First-principles data

CsNaLa2Th5Sb8 (P3m1) by r2SCAN+rVV10 → volume per atom 35 Å3/atom
CaTi4Sn3O12 (I4mm) by r²SCAN → volume per atom 13 Å3/atom
BaO (Cmcm) by HSE06+D3 → volume per atom 20 Å3/atom
W4(N2)(N3H)(N3)22 (P1) by HSE06+D3 → volume per atom 15 Å3/atom
TiRuO3 (R-3) by r2SCAN+U+rVV10 → volume per atom 10 Å3/atom
W3PtC2 (P-6m2) by r²SCAN → volume per atom 12 Å3/atom
ZnGaAsS (Pmm2) by r²SCAN → volume per atom 21 Å3/atom
Rh6CuIn5 (C2/m) by GGA-PBEsol → volume per atom 16 Å3/atom
cubic Laves phase HfW2 by r²SCAN → volume per atom 18 Å3/atom [measured: volume 18.23 Å³/atom (diffraction)]
ordered CsNa0.5Li1.5Bi (R3m) by r2SCAN+rVV10 → volume per atom 34 Å3/atom
Sc2CoIn (Fm-3m) by r²SCAN → volume per atom 19 Å3/atom
Na2Ca2Y3Bi4Se2 (R-3m), no spin by r2SCAN+rVV10 → volume per atom 30 Å3/atom
NaTi12B6N6S6 (P-62m) by r²SCAN → volume per atom 12 Å3/atom
Mg2PtSi (P63/mmc) by r²SCAN → volume per atom 17 Å3/atom [measured: volume 16.73 Å³/atom (diffraction)]
2H-MoTe2 (P63/mmc) by r2SCAN+rVV10 → volume per atom 26 Å3/atom [measured: volume 24.96 Å³/atom (diffraction)]
BaLaAlO4 (P212121) by r²SCAN → volume per atom 15 Å3/atom
AlV2O4 (R-3m) by r²SCAN → volume per atom 10 Å3/atom [measured: AlV2O4 (Fd-3m): volume 9.82 Å³/atom (diffraction)]
zinc-blende BP by r²SCAN → volume per atom 12 Å3/atom [measured: volume 11.68 Å³/atom (diffraction)]
SnSeS (P3m1) by r²SCAN → volume per atom 26 Å3/atom
LiMgB15C3N12 (P-3) by r²SCAN → volume per atom 9 Å3/atom
GaAlAs2 (P63mc) by HSE → volume per atom 23 Å3/atom
ordered GaSe0.5S0.5 (R3m) by HSE06+D3 → volume per atom 22 Å3/atom
MgWO4 (Cmmm) by r2SCAN+U → volume per atom 11 Å3/atom [measured: MgWO4 (P2/c): volume 10.98 Å³/atom (diffraction)]
ordered K0.5Na0.5BTeO5 (Pna21) by r²SCAN → volume per atom 12 Å3/atom